Computed values

HSE06 gives the (010) surface of imiterite (Ag2HgS2) in P21/c (15.7 Å film) a calculated smallest valence-to-conduction band gap at the same k-point of 1.585 eV. HISS predicts that a neutral Si vacancy (next to 3 Cu and 3 Ni) in Ca2Ni3CuSi2 in P3m1 (32-atom cell) has a density of electronic states g(E) within roughly 0.4 eV on either side of the Fermi level of 0.355 states/eV per atom. SOGGA gives neutral interstitial Zn in CaPt2ZnSi in P4/nmm (relative to the pure elements, supercell of 30 atoms) (remark: doubtful: it includes the strain energy of another functional's geometry) an energy of formation of 1.49 eV. Experiment gives FeSn2 (I4/mcm) a volume of 18.92 Å³/atom (295 K, diffraction). PBEsol gives CuAl2-type FeSn2 (remark: not the ground state) an average volume per atom of 18.1 A^3/atom. r2SCAN predicts that a Ge-on-Si substitution in SrMg2Ir4Si4 in I-42m (substituted fraction x = 1/12) has a density of electronic states g(E) within roughly 0.4 eV on either side of the Fermi level of 0.365 states/eV per atom. HISS predicts that a Te-on-Se substitution (site 2 of 5) in a sheet of ordered W0.4Mo0.6Se2 (substituted fraction x = 1/20) (remark: doubtful) has an ionization potential of 5.66 eV. vdW-DF2 predicts that the (10-10) surface of La2Cu3Al in P63/mmc (4.8 Å film) has a density of electronic states g(E) within roughly 0.2 eV on either side of the Fermi level of 1.156 states/eV per atom. PET-OMat-S (machine-learned potential) predicts that Ir4AgRh2 in Amm2 has a bulk modulus K of 245 GPa. r2SCAN predicts that the neutral F vacancy (site 1 of 2) in Fr2AsOF5 in I4mm (simulation box of 36 atoms) has a mean radial shift ⟨Δr⟩ of the defect's first neighbours (negative if inward) of 0.014 Å and a displacement d_max of the most displaced host atom of 0.114 Å. Experiment gives LiInW2O8 (C2/c) a = 9.581, b = 11.591, c = 4.957 Å (293 K, powder X-ray diffraction, on the paper's own axes). HSE06 gives LiInW2O8 in C2/c an a-axis lattice constant of 9.620 Å, a length of lattice vector b of 11.73 Å and a c of 4.937 Å. PET-OMAD-S (machine-learned potential) gives the neutral Nb vacancy in NbSiC2 in Pmn2_1 (relative to the pure elements, supercell of 32 atoms) an energy of formation of 3.35 eV. TASK predicts that the neutral Mg vacancy (site 1 of 3) in Mg5Ni3O8 in R-3m (simulation box of 32 atoms) has a total spin moment per cell of 12 μB and a largest local magnetic moment (spin contribution) of 1.804 μB.